intermetallic Fe<sub>4</sub>Ni<sub>2</sub>Pt (P4/mmm) by DFT-r2SCAN -> net moment 0.00 μB/atom
CuNbO<sub>3</sub> (copper niobium oxide) (P2), spin-restricted by DFT-r2SCAN -> volume 13.6 Å³/atom; vs expt.: CuNbO3 (C2/m): volume = 13.54 Å³/atom (diffraction)
LiSm<sub>2</sub>YTe<sub>5</sub> (lithium samarium yttrium telluride) (C2/c) by DFT-r2SCAN -> volume 33.6 Å³/atom
Ga<sub>7</sub>B<sub>3</sub> (gallium boride) (P-1) by DFT-r2SCAN -> energy of formation 0.07 eV/atom
NbOF (P2/m) by DFT-r2SCAN -> density 4.60 g/cm³, energy above competing phases 60 meV/atom, cohesive energy 6.17 eV/atom, states at Fermi level 0.05 per eV per atom
intermetallic Fe<sub>2</sub>Al<sub>9</sub>(101) slab (P2<sub>1</sub>/c) by DFT-r2SCAN -> surface energy 1.31 J/m2
SrMo6Se6 (P-1) by G0W0 from HSE06 -> least direct gap by G0W0 from HSE06 0.36 eV, excess of the least direct gap over the band gap by G0W0 from HSE06 0.06 eV
Y2FeS5 (P21) by r2SCAN+rVV10 -> volume 19.0 Å³/atom
WB<sub>4</sub> (tungsten boride) (P6<sub>3</sub>/mmc), (20-21) surface plane by DFT-r2SCAN -> work function 5.25 eV
RhPdGe (rhodium palladium germanide) (Pnma), spin-restricted by DFT-r2SCAN -> density 10.83 g/cm³, cohesive energy 4.94 eV/atom, states at Fermi level 0.48 per eV per atom
TiPd<sub>3</sub>Si<sub>3</sub> (titanium palladium silicide) (P6<sub>3</sub>/mmc) by DFT-r2SCAN -> volume 16.7 Å³/atom
Mg2ZrO3 (I-4m2) by DFT-r2SCAN (remark: the magnetic order is undecided) -> largest atomic moment 0.15 μB, magnetisation 0.07 T, size of the spin polarisation at Fermi level 8 %, lead of parallel spins over the best other order 0.0 meV per magnetic atom
MgCN<sub>2</sub> (Pnma) by diffusion Monte Carlo on cohesion (with LDA's fixed nodes) -> cohesive energy by diffusion Monte Carlo 5.41 eV per atom
Mn<sub>2</sub>Ba<sub>3</sub>As<sub>2</sub>Te<sub>2</sub> (I4/mmm) by DFT-HSE06 -> calculated band gap 1.31 eV
Ge3SiTe5 (I4/mcm) by r2SCAN+rVV10 -> volume 26.2 Å³/atom
In<sub>3</sub>Ti<sub>2</sub>N<sub>5</sub> (indium titanium nitride) (P-3) by DFT-r2SCAN -> density 6.41 g/cm³, energy above competing phases 96 meV/atom, cohesive energy 4.81 eV/atom, states at Fermi level 0.16 per eV per atom